Calculated properties

Al2 Ga1 P3 [P3m1, No. 156], -0.8% (0001) biaxial strain by GFN1-xTB (tight binding) => volume 21.5 Å³/atom
gray As [R-3m] by GGA-PBEsol => volume 20.9 Å³/atom; vs measured: volume 21.52 Å³/atom (299 K, diffraction)
Ge1 Si6 Sn1 [R3m, No. 160] by HSE => calculated band-gap energy 0.84 eV
KBaTi2O6 [P4/mmm], +2.4% biaxial strain in the (001) plane by LDA => cell length a 4.005 Å, unit cell dimension c 7.750 Å, density ρ 4.917 g/cm3, mean NN distance 2.123 Å, min. K–1NN distance 2.796 Å, distance from K to its farthest first-shell neighbor 2.832 Å
Ga2 Sr1 Zn2 [P4/nmm, No. 129] by SevenNet-l3i5 (machine-learned potential) (remark: without LO-TO splitting) => maximum zone-center phonon frequency (no LO-TO splitting) 186 cm-1
Se [P3121], at 1.5 GPa by SevenNet-l3i5+D3(BJ) (machine-learned potential) (remark: without LO-TO splitting) => maximum zone-center phonon frequency (no LO-TO splitting) 221 cm-1; vs measured: Se (trigonal, P3121) at ambient pressure: highest zone-centre phonon 237 cm⁻¹ (A1 Raman)
HfZr3Mo2N6 [P-3m1], +1% biaxial strain in the (11-20) plane by GGA-PBE => density of states N(E) averaged over approximately EF ± 0.4 eV 0.416 states/eV per atom
HgZn3S4 [P3m1], -1.5% biaxial strain in the (0001) plane by Stillinger-Weber (force field) => energy difference ΔE with respect to the unstrained lattice 3.105 meV per atom, mean in-plane stress (negative in compression) -1.478 GPa
Al1 O4 Ta1 [Cmc2_1, No. 36], -3% [001] uniaxial strain by GGA-PBE => distance from O to its farthest first-shell neighbor 2.014 Å, ⟨ε⊥⟩ 0.649 %
PdNi3In2 [P-6m2], -0.5% biaxial strain in the (0001) plane by GGA-PBEsol => cell length a 5.019 Å, unit cell dimension c 4.320 Å, density ρ 9.024 g/cm3, mean NN distance 2.525 Å, min. In–1NN distance 2.510 Å, distance from In to its farthest first-shell neighbor 2.898 Å
Ge3 N8 Sn3 [R-3m, No. 166] by SevenNet-l3i5 (machine-learned potential) => polycrystalline shear modulus in the Voigt-Reuss-Hill approximation 102.8 GPa, isotropic Young's modulus in the Voigt–Reuss–Hill (VRH) scheme 259.1 GPa, C11 317.4 GPa, C12 107.9 GPa, C13 104.9 GPa, C33 356.1 GPa
YSc2Al2N5 [R-3m] by HSE => calculated band-gap energy 1.46 eV
Ge3 N8 Si3 [Pm, No. 6], +1.6% (001) biaxial strain by GGA-PBE => volume 11.9 Å³/atom
Mo2GaC MAX phase [P6_3/mmc, No. 194], +2.4% (0001) biaxial strain by PET-OMAD-S (machine-learned potential) => volume 13.3 Å³/atom
Ga2 N5 Y3 [R-3m, No. 166] by MACE-MPA-0 (machine-learned potential) => heat of formation -0.93 eV/atom
Co1 O1 [P4_2/mmc, No. 131] by PET-OMat-S (machine-learned potential) (remark: doubtful: it relaxed to a cell whose proportions differ from the given one's by over 8%) => volume 11.9 Å³/atom; vs measured: Co1 O1 (Fm-3m): volume 9.68 Å³/atom (diffraction)
Co1 Ni1 O6 Ti2 [R3, No. 146], uniaxially strained by +3.6% along [0001], zero transverse strain by GGA-PBEsol (remark: not the ground state) => calculated band-gap energy 0.19 eV
Pt6AgIn [P4/mmm] by MACE-MPA-0 (machine-learned potential) => polycrystalline shear modulus in the Voigt-Reuss-Hill approximation 54.63 GPa, isotropic Young's modulus in the Voigt–Reuss–Hill (VRH) scheme 149.0 GPa, C11 228.4 GPa, C12 155.7 GPa, C13 159.7 GPa, C33 227.7 GPa
Al2 In1 N5 Sc2 [C2/m, No. 12] by r²SCAN (remark: doubtful) => harmonic mean of the directional hole effective masses 0.702 m0
face-centered cubic Th, relaxed from fcc by SevenNet-l3i5 (machine-learned potential) => polycrystalline shear modulus in the Voigt-Reuss-Hill approximation 20.68 GPa, isotropic Young's modulus in the Voigt–Reuss–Hill (VRH) scheme 55.37 GPa, C11 82.12 GPa, C12 44.90 GPa, C44 22.18 GPa, Poisson's ratio from the Hill-averaged bulk and shear moduli 0.339; vs measured: shear modulus 27.9 GPa (fcc), Young's modulus 68.65 GPa (298 K), C11 75.3 GPa (single crystal, 298 K, adiabatic), C12 50.9 GPa (single crystal, 298 K), C44 47.9 GPa (α, fcc, single crystal, 300 K, adiabatic), Poisson's ratio 0.27 (α)
In3GaTe4, sheet, on the lattice of In3GaSe4 by r²SCAN+D3(BJ) (remark: doubtful) => ionization energy 5.03 eV
Pt1 Se6 Sn1 V1 [P3m1, No. 156], uniaxially strained by +1.5% along [11-20], zero transverse strain by rev-vdW-DF2 => calculated band-gap energy 0.00 eV
Cd1 In2 O6 Zn2 [R3m, No. 160] by GGA-PBEsol => calculated direct band gap 0.336 eV
Mg3 S4 Zn1 [C2/m, No. 12], +1.2% (010) biaxial strain by r²SCAN => cell length a 12.24 Å, b lattice parameter 3.626 Å, unit cell dimension c 6.403 Å, density ρ 3.161 g/cm3, mean NN distance 2.572 Å, min. Zn–1NN distance 2.554 Å